When BiScO3 (C2) is measured, the volume is 13.73 Å³/atom (diffraction).
Q: What does PET-OMat-S (machine-learned potential) give for BiScO3 (Pm-3m)?
A: The V/N is 13.5 Å³ per atom.